Computed values

According to hybrid DFT (HSE06), the scandium niobium nitride ScNbN2 (P6_3/mmc) has a Nv*K* for holes (HSE06) of 2.2, a HSE06 hole effective mass along the lightest direction of 0.06 m_e, a largest principal hole effective mass (HSE06) of 1.25 m_e, a minimum vertical separation between the two highest valence bands near the VBM (HSE06) of 0.64 eV, an assured hole complexity factor calculated with the HSE06 hybrid functional of 2.2 and an assured HSE06 hole DOS effective mass of 0.15 m_e.
At the G0W0 from r2SCAN level, columbite-type ZnV2O6 shows a theoretical Eg (G0W0) of 3.40 eV. In experiments on ZnV2O6 (C2/m), the band gap is 2.09 eV (powder, diffuse reflectance).
According to HSE06 with spin-orbit coupling where it matters, at 300 K, Ag3AsS4 (Pmn2_1) has a valence-band DOS effective mass md* from HSE06 of 3.14 m_e.
At the hybrid DFT (HSE06) level, triclinic Mg2B2O5 shows a net magnetization of 0.00 μB/atom.
According to DFT (r2SCAN), Fe2Co2Al7 intermetallic (C2/m) has a formation energy of the most stable exchange antisite pair of 0.13 eV.
According to DFT (r2SCAN), the (021) surface of nickel boride Ni3B (Pnma) (without spin polarization) has a WF of 4.97 eV.
According to DFT (r2SCAN), the (10-1) surface of CuNbTe2 (P21/m) has a r2SCAN molecular adsorption energy of H2O of -0.57 eV.
At the DFT (r2SCAN) level, the (201) surface of Ta4NiAl intermetallic (P4/mcc) (without spin polarization) shows a surface formation energy of 2.83 J m-2.
According to r2SCAN+rVV10, Ba4Ge2Te5Se3 (P1) has a theoretical VBM–CBM gap of 1.01 eV.
At the DFT (r2SCAN) level, AgMg2AlSe4 (I-42m) shows a compression modulus of 54 GPa.
At the DFT (r2SCAN) level, Ag18ZnN6Se5O18 (P1) shows a ρ of 6.57 g/cm3, a decomposition energy ΔEd (compound minus competing phases) of 392 meV atom⁻¹ and an E_coh of 3.08 eV per atom.
According to hybrid DFT (HSE06), Ag2MgSiS4 (I-42m) has a cell volume per atom of 21.9 A^3/atom.